With r2SCAN, we obtain for Ca5CdO6 in C2/m, monoclinic a theoretical density of 4.15 g/cm3, a formation energy with respect to competing phases of 0 meV/atom and an E_coh per atom of 5.28 eV atom⁻¹.
With r2SCAN+rVV10, we obtain for moncheite (PtTe2) a lowest antisite pair formation energy of 2.44 eV.
In the lab, FeO (Fm-3m) shows an ordered moment of 4.03 μB (for Fe, for the composition Fe₀.₉₉O, at 8 K, by neutron diffraction, on a powder). Calculations on FeO in I4/mmm with r2SCAN+U yield a largest site-resolved magnetic moment of 3.37 μB, a saturation magnetic polarisation Js of 0.00 T and a magnetic energy difference ΔE = E_other − EFM (lowest-energy other order) of -59 meV per magnetic atom.
With r2SCAN+U, we obtain for perovskite HoVO3 a theoretical density of 7.91 g/cm3.
Calculations on ZrRu3O8 in Immm, orthorhombic with r2SCAN yield an elongation of the crystal's equilibrium form of 1.29, an equilibrium morphology flatness of 1.012, an average surface energy of the equilibrium crystal shape of 1.27 J/m^2, a ΔEf (5 nm particle) of -1.623 eV atom⁻¹ and a sphericity Ψ of the equilibrium particle shape of 0.88.
With HSE06, as a correction to r2SCAN+rVV10, we obtain for a (11-20)-oriented CdAlSbTe surface in R3m, rhombohedral an ionisation energy calculated with HSE06 of 5.31 eV and an electron affinity χ of the lowest-energy surface calculated with HSE06 of 3.30 eV.
Calculations on MnSnI4 in C2/m, monoclinic with r2SCAN+rVV10 yield a volume per atom of 37.3 Å3/atom.
With PBEsol, we obtain for Zr4GaC3 in P6_3/mmc, hexagonal a net spin moment of 0.00 μB/atom.
Calculations on La2GaP in Cmcm, orthorhombic with HSE06 yield a theoretical electronic band gap of 0.00 eV.
Calculations on a (10-10)-oriented Sc2MgN surface in P6_3/mmc, hexagonal with r2SCAN yield a surface energy σ of 1.17 J/m^2.
With r2SCAN+rVV10, we obtain for ZnGa9As9S in R3m a compression modulus of 75 GPa.
Calculations on the (210) surface of Ta5GaSn2 in I4/mcm with r2SCAN yield a WF of 4.23 eV.